{"compound": "CdZn4S5", "space_group": "R3m, No. 160", "method": "Stillinger-Weber (force field)", "atomic volume [Å^3/atom]": 20.7}
{"compound": "Mg9InSi2", "space_group": "P4/mmm, No. 123", "method": "SG4", "atomic volume [Å^3/atom]": 19.9}
{"compound": "HgTe (mercury telluride)", "space_group": "F-43m, No. 216", "system": "ε_biax = +0.5% in the (110) plane", "method": "PET-OMat-S (machine-learned potential)", "atomic volume [Å^3/atom]": 37.3, "lab value": "unstrained HgTe (F-43m): volume 33.85 Å³/atom (diffraction)"}
{"compound": "KAlSbH", "space_group": "R3m, No. 160", "method": "PBEsol+D4", "atomic volume [Å^3/atom]": 24.9}
{"compound": "tetragonal zircon bismuth vanadate", "method": "DFT-PBEsol", "atomic volume [Å^3/atom]": 14.3, "lab value": "volume 14.63 Å³/atom (diffraction)"}
{"compound": "MgAs2", "space_group": "I4122", "method": "DFT-PBEsol", "atomic volume [Å^3/atom]": 23.7}
{"compound": "AlZr", "space_group": "P-3m1, No. 164", "method": "AM05", "atomic volume [Å^3/atom]": 19.8}
{"compound": "Hf4ZrCu", "space_group": "P4/mmm, No. 123", "method": "DFT (LDA)", "atomic volume [Å^3/atom]": 19.3}
{"compound": "Ga3AlNP3", "space_group": "Pmm2", "method": "hybrid DFT (HSE06)", "atomic volume [Å^3/atom]": 17.8}
{"compound": "alpha-Ti", "space_group": "P63/mmc", "method": "hybrid DFT (HSE06)", "atomic volume [Å^3/atom]": 17.2, "lab value": "volume 17.66 Å³/atom (diffraction)"}
{"compound": "ZrNi2Si2", "space_group": "I4/mmm, No. 139", "method": "DFT (LDA)", "atomic volume [Å^3/atom]": 13.2, "lab value": "volume 13.61 Å³/atom (diffraction)"}
{"compound": "La2NiGa", "space_group": "R3m", "method": "AM05", "atomic volume [Å^3/atom]": 23.2}
{"compound": "SrPdAuSiGe", "space_group": "C2, No. 5", "method": "r²SCAN+SOC", "atomic volume [Å^3/atom]": 19.7}
{"compound": "PuCl3 (plutonium trichloride)", "space_group": "P6_3/m, No. 176", "system": "ε_biax = +3% in the (0001) plane", "method": "SOGGA", "atomic volume [Å^3/atom]": 24.1, "lab value": "unstrained PuCl3 (P63/m): volume 24.99 Å³/atom (diffraction)"}
{"compound": "VP2 (vanadium diphosphide)", "space_group": "C2/m, No. 12", "system": "uniaxial strain ε = +1.6% along [001]", "method": "PET-MAD-S 1.6 (machine-learned potential)", "atomic volume [Å^3/atom]": 13.7}
{"compound": "TiRu2Ge", "space_group": "Fm-3m", "method": "DFT (r2SCAN)", "atomic volume [Å^3/atom]": 13.8}
{"compound": "SnMoS4", "space_group": "R3m", "method": "rVV10", "atomic volume [Å^3/atom]": 20.8}
{"compound": "AgBaF3", "space_group": "Pm-3m, No. 221", "method": "PET-MAD-S 1.6 (machine-learned potential)", "atomic volume [Å^3/atom]": 18.1}
{"compound": "Ni7Cu", "space_group": "Fm-3m, No. 225", "method": "DFT (LDA)", "atomic volume [Å^3/atom]": 10.1}
{"compound": "SnS2 (tin disulfide)", "space_group": "P2_1, No. 4", "method": "DFT-PBEsol", "atomic volume [Å^3/atom]": 28.3}
{"compound": "CaPt2B2C", "space_group": "I4/mmm, No. 139", "method": "r²SCAN+rVV10", "atomic volume [Å^3/atom]": 12.8}
{"compound": "Zr2RuSi2", "space_group": "Immm, No. 71", "method": "AM05", "atomic volume [Å^3/atom]": 16.4}
{"compound": "Sn5Se6", "space_group": "C2/m, No. 12", "method": "GAM", "remark": "doubtful: it relaxed to a cell whose proportions differ from the given one's by over 8%", "atomic volume [Å^3/atom]": 33.9}
{"compound": "Sr4Te3", "space_group": "R-3m", "method": "r²SCAN+rVV10+SOC", "atomic volume [Å^3/atom]": 40.7}